formula, space group, case, method, mean atomic volume [Å3/atom], measured
CoNiAl, "I4mm, No. 107", -, DFT (PBEsol), 11.1, -
NiTa2O6, "P42/mnm, No. 136", spins ferromagnetic, PBEsol+U, 11.2, NiTa2O6 (P42/mnm): volume = 11.33 Å³/atom (diffraction)
Mg2SnSiN4, C2, +1.2% biaxial strain in the (001) plane, SevenNet-l3i5 (machine-learned potential), 12.7, -
SbMoN, "P4/nmm, No. 129", -, DFT (PBE), 17.9, -